Within DFT (r2SCAN), LiScCu4 (space group F-43m, cubic) is found to have a frequency of the lowest Γ-point optical mode (negative values denote imaginary frequencies) of 116.2 1/cm.
CuBC4N4 (space group P-43m) (-2.4% biaxial strain in the (001) plane, other dimensions held) was studied in r2SCAN+D4, where its theoretical minimum vertical band gap equals 3.710 eV.
Within MS1, YCuRh2C (space group P4/mmm, tetragonal) is found to have a ΔEf of -0.18 eV per atom.
Nb2Al (space group P6_3/mmc, hexagonal) was studied in AM05, where its density of states within about 0.2 eV of the Fermi energy equals 0.753 states/eV per atom.
Within PBEsol+DMFT, ReNi5 (space group Cmmm, orthorhombic) is found to have a largest paramagnetic-state d-shell local moment at long times of 0.094 μB, a maximum instantaneous local moment of a d shell of 1.054 μB and a quasiparticle mass enhancement of 1.364.
Within MACE-MPA-0 (machine-learned potential), SrNiAuGa (space group R3m, rhombohedral) (remark: without LO-TO splitting) is found to have a highest Γ-point phonon frequency of 175 1/cm.
Experiment gives SiC (P3m1) at ambient pressure a volume of 10.34 Å³/atom (diffraction). Within DFT (r2SCAN), 10H-SiC (space group P3m1) (at 16 GPa) is found to have a volume per atom of 9.7 Å^3/atom.
Ti2Pt2GeSi (space group R3m) (-2.25% uniaxial strain along [0001]) was studied in DFT (PBEsol), where its E(ε) − E(0) equals 6.494 meV atom⁻¹ and its axial stress under uniaxial loading (tensile positive) equals -5.370 GPa.
AlB4N3P2 (space group R3m, rhombohedral) (-3% biaxial strain in (0001), no Poisson relaxation) was studied in DFT (r2SCAN) (remark: doubtful: the gap is so narrow that the bands may be crossed or inverted), where its theoretical minimum vertical band gap equals 1.426 eV.
Within DFT (PBEsol), InAl4AsSb4 (space group R3m, rhombohedral) (uniaxial strain ε = -1.5% along [11-20]) is found to have a theoretical energy band gap of 0.00 eV.
MoCu4Al3 (space group P4/mmm, tetragonal) (in the MoRu4Al3 lattice) was studied in DFT (r2SCAN), where its magnetic moment equals 0.17 μB per atom.
MgGa2HfO6 (space group R3, rhombohedral) was studied in r2SCAN+D3(BJ)-ATM (remark: doubtful: it includes the strain energy of another functional's geometry), where its ΔEf equals -2.75 eV per atom.